Computed values

crystal	symmetry	case	functional	remark	result	measured
In2Ga2AlP5	Imm2	-	r2SCAN+D4	-	one-third of the trace of the high-frequency dielectric tensor 9.059; polarization-averaged long-wavelength refractive index 3.010	-
α-ZnP2	-	-	r2SCAN+D3(BJ)	-	one-third of the trace of the high-frequency dielectric tensor 9.009; polarization-averaged long-wavelength refractive index 3.002	refractive index 3.115 (single crystal, at 632.8 nm, along c, 293 K)
orthorhombic CaPdH4	Immm	-	PBEsol	-	one-third of the trace of the high-frequency dielectric tensor 7.154; polarization-averaged long-wavelength refractive index 2.675	-
K2NiCl4	P4/mmm	-	PBEsol	doubtful	one-third of the trace of the high-frequency dielectric tensor 2.765; polarization-averaged long-wavelength refractive index 1.663	-
monoclinic Na2In2Se3Te	C2	-	AK13	-	one-third of the trace of the high-frequency dielectric tensor 4.289; polarization-averaged long-wavelength refractive index 2.071	-
monoclinic CsRbK2Au2Sb2	Pm	ε_biax = -1% in the (001) plane	r2SCAN	doubtful	one-third of the trace of the high-frequency dielectric tensor 6.584; polarization-averaged long-wavelength refractive index 2.566	-
Na2ScO6Cl	R-3	-	PBEsol	doubtful	one-third of the trace of the high-frequency dielectric tensor 4.964; polarization-averaged long-wavelength refractive index 2.228	-
rhombohedral Ba4N2HBr	R-3m	-	PBEsol	doubtful	one-third of the trace of the high-frequency dielectric tensor 6.271; polarization-averaged long-wavelength refractive index 2.504	-
cubic LiYPdPb	F-43m	-	PBEsol	doubtful	one-third of the trace of the high-frequency dielectric tensor 25.13; polarization-averaged long-wavelength refractive index 5.013	-
tetragonal CuTlGeS4	I-4	-	r2SCAN	doubtful	one-third of the trace of the high-frequency dielectric tensor 9.251; polarization-averaged long-wavelength refractive index 3.042	-
triclinic Mg4Cd2Te5Se	P1	-	PBEsol	-	one-third of the trace of the high-frequency dielectric tensor 6.327; polarization-averaged long-wavelength refractive index 2.515	-
orthorhombic BaSrCa2Zn2Te6	Amm2	-	r2SCAN	-	one-third of the trace of the high-frequency dielectric tensor 6.403; polarization-averaged long-wavelength refractive index 2.530	-
orthorhombic CdZn3STe3	Amm2	-	PBEsol	doubtful	one-third of the trace of the high-frequency dielectric tensor 8.526; polarization-averaged long-wavelength refractive index 2.920	-
K2NiF4-type Ca2SiO4	I4/mmm	+2.4% uniaxial strain along [110], other dimensions held	PBEsol+D3(BJ)	-	one-third of the trace of the high-frequency dielectric tensor 3.798; polarization-averaged long-wavelength refractive index 1.949	unstrained Ca2SiO4 (larnite): refractive index 1.715 (at 589 nm, single tabulated value)
Cs2SeI4	I4/mmm	-1.2% biaxial strain in the (001) plane	r2SCAN+D3(BJ)	-	one-third of the trace of the high-frequency dielectric tensor 3.853; polarization-averaged long-wavelength refractive index 1.963	-
cubic Ag2NaIrH6	Fm-3m	-	r2SCAN+D3(BJ)	-	one-third of the trace of the high-frequency dielectric tensor 5.218; polarization-averaged long-wavelength refractive index 2.284; extraordinary minus ordinary refractive index 0.000	-
MgSnF6	R-3	-	LDA	-	one-third of the trace of the high-frequency dielectric tensor 2.128; polarization-averaged long-wavelength refractive index 1.459; extraordinary minus ordinary refractive index 0.004	-
rock-salt PbTe	Fm-3m	-	N12	doubtful	one-third of the trace of the high-frequency dielectric tensor 27.51; polarization-averaged long-wavelength refractive index 5.245	electronic permittivity 33 (300 K), refractive index 5.48 (at 18520 nm)
trigonal CsYSnCl6	P312	ε_biax = -1.5% in the (0001) plane	r2SCAN	-	one-third of the trace of the high-frequency dielectric tensor 2.721; polarization-averaged long-wavelength refractive index 1.649; extraordinary minus ordinary refractive index -0.148	-
monoclinic K2AcAlSe4	P2/m	-	PBEsol	doubtful	one-third of the trace of the high-frequency dielectric tensor 6.187; polarization-averaged long-wavelength refractive index 2.487	-
Nb3N5	Cmcm	-	HLE16	doubtful	one-third of the trace of the high-frequency dielectric tensor 13.97; polarization-averaged long-wavelength refractive index 3.737	-
monoclinic Au2Ga2SSe3	C2	-	r2SCAN	doubtful: this method may have relaxed the cell to another structure than the given one	one-third of the trace of the high-frequency dielectric tensor 7.903	-
rhombohedral In6WO12	R-3	-	EV93	-	one-third of the trace of the high-frequency dielectric tensor 4.862; polarization-averaged long-wavelength refractive index 2.205; extraordinary minus ordinary refractive index -0.066	-
monoclinic Cs2InGaSe4	C2	-	r2SCAN	-	one-third of the trace of the high-frequency dielectric tensor 4.035; polarization-averaged long-wavelength refractive index 2.009	-